Calculated properties

Within hybrid DFT (HSE06), Heusler Co2FeGe (space group Fm-3m) is found to have a computed energy gap of 0.00 eV.

trigonal InGa₅AsSb₅ (space group P3m1, trigonal) was studied in DFT (r2SCAN), where its ΔEf equals -0.26 eV atom⁻¹.

Within MACE-MPA-0 (machine-learned potential), rhombohedral Cs₂Rb₂KCuP₂ (space group R3̄m, rhombohedral) is found to have a Voigt–Reuss–Hill shear modulus of 4.69 GPa, a polycrystalline Young's modulus (Hill) of 12.72 GPa, a C11 of 27.95 GPa, a C12 of 12.23 GPa, a C13 of 1.81 GPa and a C33 of 44.55 GPa.

orthorhombic Hf₄Mn (space group Ibam, orthorhombic) was studied in PET-OMat-S (machine-learned potential), where its ΔEf equals 0.03 eV atom⁻¹.

Rb2Ge3Te5 (space group C2/m) was studied in HISS, where its computed energy gap equals 0.39 eV.

cubic Ca₄Ga₆O₁₂S (space group I4̄3m, cubic) was studied in DD-r²SCANH, where its computed minimum vertical band gap equals 5.650 eV and its median optical excitation energy equals 11.92 eV.

MgCdSn2O6 (space group R3) was studied in DFT-PBEsol, where its volume per atom equals 12.1 Å³ per atom.

L10 FeAu was studied in PET-OMat-S (machine-learned potential), where its Voigt–Reuss–Hill shear modulus equals 39.69 GPa, its polycrystalline Young's modulus (Hill) equals 108.5 GPa, its C11 equals 178.1 GPa, its C12 equals 105.7 GPa, its C13 equals 120.2 GPa and its C33 equals 175.4 GPa.

Within DFT (r2SCAN), cubic CrRuFeAl (space group F4̄3m, cubic) is found to have a total magnetic moment per atom of 0.76 μB/atom.

orthorhombic Mg₂FePN₄ (space group Fmm2, orthorhombic) was studied in MS-B86bl, where its largest local magnetic moment (spin contribution) equals 3.789 Bohr magnetons.

MgNi5Sn (space group P4/mmm) was studied in PBEsol+SOC, where its density of electronic states g(E) within roughly 0.2 eV on either side of the Fermi level equals 1.242 states/eV per atom.

Within r²SCAN+D3(BJ), triclinic C₁₆H₁₆N₂S₄ (space group P1̄, triclinic) (remark: doubtful) is found to have a hole eff. mass (directional harmonic avg.) of 6.391 m_e.

Within MACE-MPA-0 (machine-learned potential), tetragonal ScAg₅As (space group P4/mmm, tetragonal) is found to have a Voigt–Reuss–Hill shear modulus of 17.77 GPa, a polycrystalline Young's modulus (Hill) of 49.10 GPa, a C11 of 83.00 GPa, a C12 of 58.97 GPa, a C13 of 63.03 GPa and a C33 of 88.20 GPa.

tetragonal Hf₄CoP (space group P4/mcc, tetragonal) (under uniaxial strain of -2.25% in the [001] direction) was studied in DFT (r2SCAN), where its computed energy gap equals 0.00 eV.

Sc5Co4Sb (space group P4/mmm) (spins alternating (110) planes) was studied in hybrid DFT (HSE06), where its total magnetic moment per atom equals 0.00 μB/atom.

Within DFT-PBEsol, hexagonal CdTe ([0001]–[112̄0] shear strain: +3%) is found to have a hole eff. mass (directional harmonic avg.) of 0.169 m_e, an E(ε) − E(0) of 1.110 meV/atom and a shearing stress (τ) of 0.355 GPa. Measurements on unstrained CdTe (F-43m) find a hole mass of 0.72 mₑ (of the heavy hole).